Computed values

## BaAgBi (P63/mmc)
r2SCAN+rVV10 results
cell volume per atom: 33 Å³ per atom
expt.: volume 32.17 Å³/atom (293 K, diffraction)

## monoclinic TcReBr8 (#3)
r2SCAN+rVV10 results
computed E_g: 1.0 eV